DFT results

| formula | space group | system | functional | result | measured |
|---|---|---|---|---|---|
| Nb4VO5 | P4/mmm | - | DFT (PBEsol) | G-modulus 154 GPa; Young's modulus E 387 GPa | - |
| α-NaAlO2 | R-3m | - | r2SCAN meta-GGA | mass density 3.64 g/cm3; E_compound − E_competing phases 25 meV per atom; cohesive energy 5.38 eV/atom | density 3.61 g/cm³ (α-NaFeO2 type, high-pressure form, synthesised at 110 kbar and 900 C) |
| Pb4La4Ti7O24 | P3 | - | r2SCANh | magnetization M 0.00 μ_B/atom | - |
| Al2O3 | Cmc21 | - | HSE06 hybrid DFT | calculated smallest direct gap 6.05 eV; mass density 2.57 g/cm3; E_compound − E_competing phases 71 meV per atom | Al2O3 (phase not stated): density 3.98 g/cm³ (single crystal, whisker); Al2O3 (α, R-3c): band gap 8.7 eV (single crystal) |
| InGa5N6 | R3 | - | HSE06 hybrid DFT | calculated smallest direct gap 2.61 eV; mass density 6.32 g/cm3; E_compound − E_competing phases 39 meV per atom | - |
| Cu2FeInSe4 | P-4m2 | temperature: 300 | r2SCAN meta-GGA | proportion of the scattering of heat-conducting phonons due to four-phonon processes at 300 K with the r²SCAN meta-GGA 18 %; κ-weighted median phonon MFP (r2SCAN, BTE, 300 K) 183.1 nm | - |
| Cu2HgZn2 | I4/mmm | - | r2SCAN+rVV10 | G-modulus 33 GPa; Young's modulus E 90 GPa | - |
| barium manganese arsenide | I4/mmm | - | HSE06 hybrid DFT | calculated band gap 1.05 eV | band gap 0.86 eV (single crystal, infrared transmission) |